PBE run on hexagonal Li2NdMn3 (P6/mmm) finished: lattice constant a = 8.983 Å, lattice constant c = 4.562 Å
PBE run on Ga3TeS2, two-dimensional (2D) nanosheet, uniaxially strained in-plane by +3%, normal to a shortest lattice vector finished: transverse strain in the plane = -0.610 %
r2SCAN run on Sr2ZrTiO6 (I4/m) (remark: doubtful: it includes the strain energy of another functional's geometry) finished: energy relative to the P4/mmm structure = -35.44 meV/atom
PBE run on trigonal Hf2TiCN2 (P3m1) finished: resistivity times mean free path, ρλ (along c) = 13.27 10⁻¹⁶ Ω m²
PBEsol run on cubic InP (F-43m) (remark: without LO-TO splitting) finished: top optical phonon = 296 cm⁻¹ [experiment: highest zone-centre phonon = 304 cm⁻¹ (at room temperature, by Raman scattering, on a single crystal)]
PET-MAD-S 1.6 (machine-learned potential) run on Bi3AlN4 (P-43m) finished: energy of formation = 0.42 eV per atom
LDA run on monoclinic ordered Pt2Ge0.25Si0.75 (P2/m), -0.5% (001) biaxial strain finished: density of states within about 0.4 eV of the Fermi level = 0.257 states/eV per atom
PET-MAD-S 1.6 (machine-learned potential) run on trigonal Ga3AlN2P2 (P3m1) finished: energy of formation = -0.46 eV per atom
GW (G₀W₀@PBE) run on Li2ScInO4 (I-4m2) finished: computed band gap = 4.61 eV
PBEsol run on rhombohedral ordered Sc0.5In0.5N (R-3m) finished: computed smallest direct gap = 2.520 eV
vdW-DF-C09 run on rhombohedral SrTiO2 (R3m) (remark: doubtful) finished: volume = 16.1 Å³ per atom
PBEsol run on orthorhombic Ti3WIrCu5 (Amm2), at 2 GPa finished: density of states within about 0.2 eV of the Fermi level = 0.688 states/eV per atom
LDA run on monoclinic VPtTe4 (P2/m), +0.75% uniaxial deformation along [001] finished: density of states within about 0.2 eV of the Fermi level = 0.650 states/eV per atom, spin polarisation near the Fermi level = 53.09 %, largest spin moment on one atom = 1.614 μB
HSE06 run on trigonal TiSiC2 (P3m1), -1.2% (0001) biaxial strain finished: computed smallest direct gap = 1.646 eV
PBEsol run on rhombohedral Mn2Te3 (R-3c), -0.8% (0001) biaxial strain finished: density of states within about 0.2 eV of the Fermi level = 0.740 states/eV per atom, largest spin moment on one atom = 2.704 μB, energy relative to the unstrained cell = 0.663 meV/atom, mean in-plane stress, positive in tension = -0.615 GPa
r2SCAN run on tetragonal Cs2PbSnBr2Cl4 (I4/mmm) finished: energy of formation = -1.63 eV per atom
SevenNet-0+D3(BJ) (machine-learned potential) run on trigonal YAlO3 (P3m1) finished: lowest optical phonon at the zone centre (negative if imaginary) = 141.9 cm⁻¹
PET-OMAD-S (machine-learned potential) run on monoclinic Sn2Ge5S7 (C2/m) finished: shear modulus (Hill average) = 28.33 GPa, Young's modulus (Hill average) = 72.95 GPa
PBE+D3(BJ) run on monoclinic TaPtSe4 (P2/m), at 6 GPa finished: lattice constant a = 5.423 Å, lattice constant b = 3.557 Å, lattice constant c = 6.086 Å, density = 9.788 g/cm³, mean distance to the nearest neighbour = 2.537 Å
rSCAN run on Li2Ga (P-62m) (remark: doubtful) finished: density of states within about 0.2 eV of the Fermi level = 0.285 states/eV per atom
HSE06 run on trigonal YLuO3 (P3m1), biaxially strained by +3.6% in the (0001) plane, cell otherwise fixed finished: computed smallest direct gap = 5.334 eV
HSE03 run on trigonal SnWS3Se (P3m1), -1% (0001) biaxial strain finished: computed band gap = 0.30 eV
PBEsol run on tetragonal ordered TlBr0.5I0.5 (P4/mmm) finished: mean electron mass = 0.31 electron masses
PBE run on cubic RbSnBr3 (Pm-3m), +0.5% (111) biaxial strain finished: hole mass (harmonic mean over directions) = 0.065 m_e, energy relative to the unstrained cell = 0.128 meV/atom, mean in-plane stress, positive in tension = 0.095 GPa